Computed values

InSn [Cmme]
functional: GGA-PBE
atomic volume: 28.0 Å³ per atom

HfTiGeSi3 [C2]
functional: GGA-PBE
atomic volume: 15.7 Å³ per atom

rhombohedral bismuth trisulfide [R-3m]
functional: rev-vdW-DF2
atomic volume: 26.1 Å³ per atom
measured: Bi2S3 (Pnma): volume = 25.35 Å³/atom (diffraction)

SrCdF4 [R-3m]
functional: GGA-PBEsol
atomic volume: 14.4 Å³ per atom